GeSi$_{3}$ (space group P3m1), -0.8% biaxial strain in the (0001) plane / PET-OMat-S (machine-learned potential) / volume per atom: 20.9 Å³ per atom
B1 LaTe, -4.5% biaxial strain in the (111) plane / DFT (LDA) / volume per atom: 31.1 Å³ per atom [measured: unstrained LaTe (Fm-3m): volume 33.32 Å³/atom (diffraction)]
CaF2-type Ga$_{2}$Pt, +2% biaxial strain in the (110) plane / DFT (PBE) / volume per atom: 18.3 Å³ per atom [measured: unstrained Ga2Pt (Fm-3m): volume 17.21 Å³/atom (diffraction)]
GaAlP$_{2}$ (space group P$\bar{4}$m2) / DFT (PBEsol) / volume per atom: 20.3 Å³ per atom
delta-TiN, at 4.5 GPa / PW91 / volume per atom: 9.4 Å³ per atom [measured: TiN (Fm-3m) at ambient pressure: volume 9.49 Å³/atom (diffraction)]
NbVC2 (space group P-6m2) / optB88-vdW / volume per atom: 12.1 Å³ per atom
brucite MgH2O2 (space group P-3m1), +1% biaxial strain in the (0001) plane / PBE+D3(BJ) / volume per atom: 8.0 Å³ per atom [measured: unstrained MgH2O2 (P-3m1): volume 8.15 Å³/atom (diffraction)]
TiHfN$_{2}$ (space group R3m) / rVV10 / volume per atom: 13.7 Å³ per atom
C54 TiSi2 (space group Fddd), at 4 GPa / PET-OMAD-S (machine-learned potential) / volume per atom: 13.4 Å³ per atom [measured: TiSi2 (Fddd) at ambient pressure: volume 14.14 Å³/atom (diffraction)]
double perovskite Cs2AgAsBr6 / revTPSS / volume per atom: 32.9 Å³ per atom
zinc-blende AlAs (space group F$\bar{4}$3m), at 1.5 GPa / PET-OMat-S (machine-learned potential) / volume per atom: 23.1 Å³ per atom [measured: AlAs (F-43m) at ambient pressure: volume 22.67 Å³/atom (diffraction)]
β-AlCo, +1% uniaxial strain along [001] / EAM (force field) / volume per atom: 11.0 Å³ per atom
zinc-blende ZnS (space group F-43m), -1.5% uniaxial strain along [001] / DFT (PBEsol) / volume per atom: 19.2 Å³ per atom [measured: unstrained ZnS (F-43m): volume 19.09 Å³/atom (diffraction)]
rock-salt KF, +1% biaxial strain in the (001) plane / PET-OMat-S (machine-learned potential) / volume per atom: 20.2 Å³ per atom [measured: unstrained KF (Fm-3m): volume 19.11 Å³/atom (diffraction)]
defect chalcopyrite Al$_{2}$HgS$_{4}$ / DFT (PBE) / volume per atom: 23.5 Å³ per atom [measured: volume 22.07 Å³/atom (diffraction)]
NiAs-type SnIr / DFT (PBEsol) / volume per atom: 19.2 Å³ per atom [measured: volume 19.05 Å³/atom (diffraction)]